First-principles data

Calculations on the (110) facet of orthorhombic tridymite (silica) (C222_1) (13.2 Å thick) with LDA yield a CBM depth below vacuum of 4.8 eV. Measurements on SiO2 (amorphous) find an electron affinity of 0.9 eV (300 K, approximate).
With HSE06, we obtain for the (100) surface of SnSi2Ge3 (Pmn21) (6.1 Å film, hydrogen-capped) a CBM depth below vacuum of 2.9 eV.
With PBEsol, we obtain for the (11-20) ordered Ga0.5Al0.5N surface (R3m) (9.4 Å thick) a CBM depth below vacuum of 3.7 eV.
With LDA, we obtain for a 2D slab of GeSb2Se4 (R3m) (1L nanosheet) (remark: doubtful) a CBM depth below vacuum of 5.0 eV.
Calculations on the (110) facet of tiemannite (mercury selenide) (17.4 Å thick) with r2SCAN+rVV10 yield a CBM depth below vacuum of 5.2 eV.
With rev-vdW-DF2, we obtain for a 2D slab of bismuth sulfide (R-3m) (N = 2 layers) a CBM depth below vacuum of 5.5 eV.
Calculations on the (11-20) facet of MgScGaO4 (magnesium scandium gallium oxide) (R3m) (4.9 Å thick) with PBEsol yield a CBM depth below vacuum of 2.6 eV.
With PBE, we obtain for a 2D slab of Mo3Te4Se2 a CBM depth below vacuum of 3.8 eV.
With HSE06, we obtain for the (110) surface of zinc-blende GaSb (F-43m) (10.7 Å film) a CBM depth below vacuum of 3.8 eV. Experimentally, it has an electron affinity of 4.06 eV (single crystal, (110) face, photoelectric threshold minus gap).
With HSEsol, we obtain for the (010) ordered NbAs0.5P0.5 surface (Pc) (14.3 Å thick) (remark: doubtful: the step to a band edge, which was taken from another method's bands, may not hold here) a CBM depth below vacuum of 3.9 eV.
With PBE+D3(BJ), we obtain for Si substituting for C in a sheet of C (1 in 32) (remark: doubtful) a CBM depth below vacuum of 4.4 eV.
With PBE0@PBE, we obtain for the (11-20) facet of BaAg2S2 (barium silver sulfide) (P-3m1) (4.3 Å thick) a CBM depth below vacuum of 2.0 eV.
With revPBE, we obtain for the (11-20) surface of CsRbI2 (R-3m) (5.4 Å film) a CBM depth below vacuum of 0.7 eV.
With HSE06, we obtain for the (010) GeSi5 surface (Imm2) (11.7-Å-thick slab passivated with hydrogen) a CBM depth below vacuum of 3.4 eV.
With PBE0@PBE, we obtain for the (001) B1 silver chloride surface (5.4 Å thick) a CBM depth below vacuum of 3.7 eV. When AgCl (Fm-3m) is measured, the electron affinity is 3 eV.
Calculations on the (010) marcasite iron disulfide surface (8.1 Å thick) with HSE06 (remark: doubtful) yield a CBM depth below vacuum of 4.5 eV.
With HSE06, we obtain for the (110) facet of sphalerite (zinc sulfide) (15.2 Å thick) a CBM depth below vacuum of 3.2 eV. Experiment gives the (110) surface of ZnS (F-43m) an electron affinity of 3.8 eV ((110) face, photoemission ionisation energy minus band gap).
Calculations on the (010) ordered Ga0.75Al0.25P0.5As0.5 surface (Cm) (3.9 Å thick) with PBEsol yield a CBM depth below vacuum of 3.8 eV.
Calculations on the (11-20) ordered In0.8Ga0.2As surface (R3m) (8.5 Å thick) with PBE+D4 yield a CBM depth below vacuum of 3.8 eV.
With HSE06, we obtain for the (110) B1 aluminum nitride surface (8.6 Å thick) a CBM depth below vacuum of 3.2 eV. In experiments on AlN (phase not stated), the electron affinity is 1.9 eV (clean surface, approximate).
With PBE+D3(BJ), we obtain for the (001) rock-salt zinc oxide surface (10.8 Å thick) a CBM depth below vacuum of 4.5 eV. In experiments on ZnO (P63mc), the electron affinity is 4.3 eV (quoted as conduction band energy).
Calculations on the (010) ordered CuIn0.5Al0.5O2 surface (C2/m) (7.6 Å thick) with vdW-DF-C09 yield a CBM depth below vacuum of 4.5 eV.
With PBE+D3(BJ), we obtain for a 2D slab of WSTe (Cm) (N = 2 layers) (remark: doubtful) a CBM depth below vacuum of 3.3 eV.
With r2SCAN, we obtain for the (100) Sn2SiGe3 surface (Imm2) (4.2-Å-thick slab passivated with hydrogen) a CBM depth below vacuum of 3.6 eV.
With PW91, we obtain for the (110) facet of rutile (titanium dioxide) (6.5 Å thick) a CBM depth below vacuum of 5.1 eV. Experimentally, TiO2 (rutile, P42/mnm) has an electron affinity of 4 eV (single crystal, derived from Au barrier height, assuming effective mass 9 m0, Au Schottky barrier).
With PBE0@PBE, we obtain for a 2D slab of BiSbSeTe2 (R3m) (1L nanosheet) (remark: doubtful) a CBM depth below vacuum of 4.0 eV.
Calculations on a 2D slab of BiScInSbTe6 with PW91 yield a CBM depth below vacuum of 5.0 eV.
Calculations on the (101) Zn2GeS4 surface (I-42m) (14.0 Å thick) with HSE06@PBE yield a CBM depth below vacuum of 3.3 eV.
Calculations on the (100) perovskite sodium magnesium fluoride surface (Pnma) (11.0 Å thick) with PBE yield a CBM depth below vacuum of 1.9 eV.
With PBE, we obtain for a 2D slab of HfSSe a CBM depth below vacuum of 4.9 eV.
With r2SCAN, we obtain for the (10-10) WZ aluminum arsenide surface (7.0 Å thick) a CBM depth below vacuum of 3.7 eV. As measured, AlAs (F-43m) has an electron affinity of 3.5 eV (approximate value).
Calculations on the (010) facet of NbVO5 (niobium vanadium oxide) (Cm) (5.5 Å thick) with r2SCAN yield a CBM depth below vacuum of 4.7 eV.